At the DFT-HSE06 level, Cu4Zn2SiGeSe6Te2 in Pm (+5.4% shear strain between [010] and [100]) shows a calculated Eg^dir of 0.869 eV, a strain-induced change in total energy of 6.998 meV/atom and a shear component of the stress tensor of 1.792 GPa.

At the DFT-HSE06 level, Zr8W in I4/mmm shows a N(E) within ~0.2 eV of EF of 1.289 states/eV per atom.

According to PET-MAD-S 1.6 (machine-learned potential), ilmenite-type zinc metasilicate in R-3 ((10-10) plane strained biaxially by -1%) has a V/N of 9 Å³ per atom. When unstrained ZnSiO3 (C2/c) is measured, the volume is 11.05 Å³/atom (diffraction).

According to HSE06+D3, epsilon-tellurium tetraiodide ((001) plane strained biaxially by -1.2%) has a V/N of 44 Å³ per atom.

At the DFT-PBEsol level, Mg2CuFeO3Se in P4/nmm shows a V/N of 12 Å³ per atom.

According to DFT-PBEsol, Ti2Ru2CoCuAl2 in P-4m2 (P-4m2 configuration, 33% heteroatomic pairs) has a N(E) within ~0.4 eV of EF of 0.395 states/eV per atom.

At the AM05 level, ordered Cd0.5Zn0.5S in Amm2 shows a V/N of 19 Å³ per atom.

According to mBEEF, ZnS (zinc sulfide) in Pm-3m has a N(E) within ~0.2 eV of EF of 0.545 states/eV per atom and a mean carrier speed at the Fermi energy of 5.361 10⁵ m/s.

According to WC, Ta4W2Mo3 in P-3m1 (remark: doubtful: it includes the strain energy of another functional's geometry) has a formation energy of -0.1 eV atom⁻¹.

At the DFT-PBEsol level, MnRh2Al in P4/mmm shows a V/N of 13 Å³ per atom.

According to GW (G₀W₀@HSE06), C6H14N4O4S2 in P-1 (at 2 GPa) has a calculated VBM–CBM gap of 5.8 eV.

At the DFT-r2SCAN level, Zr3HfAl2C2 in P-3m1 (remark: doubtful: it includes the strain energy of another functional's geometry) shows a formation energy of -0.8 eV atom⁻¹.

At the SevenNet-l3i5+D3(BJ) (machine-learned potential) level, C12H12N2Se2 in P-1 (external pressure of 3 GPa) shows a V/N of 9 Å³ per atom.

At the GFN1-xTB (tight binding) level, ordered Si0.5Ge0.5 in P-4m2 shows a bulk modulus B of 77 GPa.

At the DFT-HSE06 level, Co2NiAl5 in I4mm (+2.4% [100] uniaxial strain) shows a calculated VBM–CBM gap of 0.0 eV.

According to r2SCAN+rVV10, C16Co3CrNO14 in P21/m (external pressure of 2 GPa) (remark: doubtful) has a hole effective mass (harmonic mean over directions) of 7.017 m_0.